First-principles data

| formula | space group | case | method | remark | result | experiment |
|---|---|---|---|---|---|---|
| FePO | P21/c | - | r²SCAN | - | cell volume per atom 10.9 A^3/atom | - |
| PdAu4Ag | F-43m | - | LDA (VWN) | - | calculated bandgap energy 0.00 eV | - |
| MgC2 | P42/mnm | +1.5% biaxial strain in the (110) plane | GGA-PBEsol | doubtful | direction-averaged hole mass m_h (harmonic mean) 1.515 m₀ | - |
| Ge2Hg2STe3 | P4/mmm | on the lattice of Ge2Sn2STe3 | SCAN | - | calculated bandgap energy 0.00 eV | - |
| Pb2ZrO2Se2 | I4/mmm | +3% uniaxial strain along [110] | optB88-vdW | - | effective mass of electrons 0.29 m₀ | - |
| TiTe5 | Cmmm | - | r²SCAN | - | cell volume per atom 30.0 A^3/atom | - |
| Nb3B4 | Immm | - | vdW-DF | - | calculated bandgap energy 0.00 eV | band gap 0 eV (metallic, no gap) |
| InB3N2P2 | Pmm2 | (010) biaxial strain, ε_∥ = +3%, ε_⊥ = 0 | optB88-vdW | doubtful: the gap is so narrow that the bands may be crossed or inverted | calculated bandgap energy 0.14 eV | - |
| WRu4Al3 | I4/mmm | - | HSE | - | electronic DOS in a window of about ±0.2 eV centered on the Fermi energy 0.206 states/eV per atom | - |
| C4H6N4O3S2 | P-1 | at 6 GPa | rVV10 | - | effective mass of electrons 2.28 m₀ | - |
| CsSbN2 | Fd-3m | under 4 GPa pressure | r2SCAN+D3(BJ) | - | cell volume per atom 21.0 A^3/atom | - |
| L12 TiPd3 | Pm-3m | +1.2% biaxial strain in the (111) plane | MEAM (force field) | - | cell volume per atom 15.1 A^3/atom | unstrained TiPd3 (Pm-3m): volume 13.94 Å³/atom (diffraction) |